[HSE06] KPb2Br5 (I4/mcm): computed E_g = 3.78 eV [experiment: KPb2Br5 (monoclinic, P21/c): band gap 4.12 eV]
[an optimally tuned hybrid with spin-orbit coupling] Cs2AgIBr2 (Pnma): computed E_g = 5.53 eV [experiment: band gap 3.53 eV (powder, UV-vis absorption)]